First-principles data

At the HSE06@PBE level, strontium aluminum tantalate in P4/mmm shows a computed minimum vertical band gap of 3.559 eV.
At the r2SCAN+SOC level, Mo2Zr2Si3Ge in Pm (remark: doubtful: it includes the strain energy of another functional's geometry) shows an E_form of -0.29 eV per atom.
At the PBE level, Pt2Si3 in P63/mmc (-2.25% biaxial strain parallel to (0001)) shows a near-Fermi-level density of states (DOS, window half-width ≈ 0.2 eV) of 0.306 states/eV per atom, a strain energy of 16.08 meV atom⁻¹ and a mean in-plane normal stress in the tension-positive convention of -7.263 GPa.
According to GFN1-xTB (tight binding), Ga5P3As2 in R3m has a lowest optical-branch frequency at the BZ center (negative for an imaginary mode) of 42.08 cm⁻¹.
At the PET-OMAD-S (machine-learned potential) level, Nb2Hf2ZrN5 in R3m (remark: without LO-TO splitting) shows a highest phonon wavenumber at q = 0 (without LO–TO splitting) of 560 cm⁻¹.
At the PBEsol level, HgCd2Se3 in I-4m2 shows a volume per atom of 28.5 Å³ per atom.
At the PBE level, Mo2AlAuO8 in P2 shows a lowest optical-branch frequency at the BZ center (negative for an imaginary mode) of -32.59 cm⁻¹.
According to PBEsol, BST50 in R3m (+2% biaxial strain in (0001), no Poisson relaxation) has a hole effective mass (harmonic mean over directions) of 1.266 m₀, a strain energy of 10.04 meV atom⁻¹ and a mean in-plane normal stress in the tension-positive convention of 6.469 GPa.
According to rev-vdW-DF2, Pb4AgO4Cl in P4/n has a volume per atom of 21.5 Å³ per atom. Experiment gives Pb4AgO4Cl (P4/n) a volume of 21.02 Å³/atom (diffraction).
At the PBE level, NbTa2CN2 in Pm shows an E_form of -0.87 eV per atom.
At the GFN1-xTB (tight binding) level, wurtzite indium phosphide (remark: without LO-TO splitting) shows a highest phonon wavenumber at q = 0 (without LO–TO splitting) of 336 cm⁻¹. As measured, InP (zinc blende, F-43m) has a highest zone-centre phonon of 302 cm⁻¹ (confocal micro-Raman).
At the HSEsol level, an isolated sheet of GaInS2 (constrained to the InGaSe2 lattice) (remark: doubtful) shows an ionisation energy of 6.64 eV.
At the PET-OMAD-S (machine-learned potential) level, Ag4In2Cl5Br in P3m1 shows a volume per atom of 29.8 Å³ per atom.
At the PBE level, ZrHf4N5 in R-3m (remark: doubtful: it includes the strain energy of another functional's geometry) shows an E_form of -1.91 eV per atom.
According to EAM (force field), Co8Ta3Ti in P-4m2 (-2% biaxial strain parallel to (001)) has a volume per atom of 12.8 Å³ per atom.
According to LDA, zinc-blende scandium nitride has a computed minimum vertical band gap of 2.308 eV. Experiment gives ScN (rock-salt, Fm-3m) a smallest direct gap of 2.1 eV.